Simulation summary

HISS predicts that brownmillerite Sr2In2O5 (space group Ima2) (+1% uniaxial strain along [001]) has a calculated smallest direct gap of 3.043 eV.
vdW-DF predicts that monoclinic NaSr2LaSe4 (space group P2/m) has a calculated smallest direct gap of 1.659 eV.
LDA gives trigonal GaAl2P3 (space group P3m1) (under uniaxial strain of +2% in the [0001] direction) a calculated smallest direct gap of 2.053 eV.
ωB97X predicts that rhombohedral FrYSe2 (space group R-3m) has a calculated smallest direct gap of 7.112 eV.
LDA gives Nb2O2IBr3 (space group P1) (+3% uniaxial strain along [010]) a calculated smallest direct gap of 0.751 eV.
HISS gives BaSe2S (space group P-421m) (-2% uniaxial strain along [100]) a calculated smallest direct gap of 2.359 eV.
HISS predicts that chalcopyrite CdSiAs2 has a calculated smallest direct gap of 1.970 eV. Experiment gives it a band gap of 1.55 eV (chalcopyrite, at Γ).
GLLB-SC gives tetragonal YOF (under +4.5% shear between [110] and [001]) a calculated smallest direct gap of 8.914 eV. In the lab, unstrained YOF (R-3m) shows a band gap of 7.2 eV (powder).
PBEsol gives In2ZnZrN4 (space group Pm) a calculated smallest direct gap of 0.665 eV.
DD-r²SCANH predicts that rhombohedral ZnS (space group R3m) (+4.5% biaxial strain in (0001), no Poisson relaxation) has a calculated smallest direct gap of 3.345 eV. When unstrained ZnS (β, zincblende, F-43m) is measured, the band gap is 3.84 eV.
HSE06 gives monoclinic OsRuP4 (space group P2/m) a calculated smallest direct gap of 1.848 eV.
WC predicts that orthorhombic InGa3N4 (space group Amm2) ((001) plane strained biaxially by -2%) has a calculated smallest direct gap of 0.801 eV. Experimentally, InGa3N4 (alloy, P63mc) has a band gap of 2.55 eV (film, 105 nm, 295 K, optical transmission).
GW (G₀W₀@HSE06) predicts that triclinic Rb2SeSO5 (space group P1) has a calculated smallest direct gap of 7.422 eV.
DD-r²SCANH gives SnSi4C5 (space group Imm2) a calculated smallest direct gap of 2.107 eV.
HSE06 predicts that monoclinic InGaAlP3 (space group Cm) has a calculated smallest direct gap of 2.424 eV and a direction-averaged hole mass mh (harmonic mean) of 0.292 mₑ.
HSE06 predicts that MgHgO2 (space group R-3m) (-1% uniaxial strain along [1-100]) has a calculated smallest direct gap of 3.690 eV, a strain-induced change in total energy of 0.629 meV atom⁻¹ and a σ (uniaxial, tension positive) of -1.319 GPa.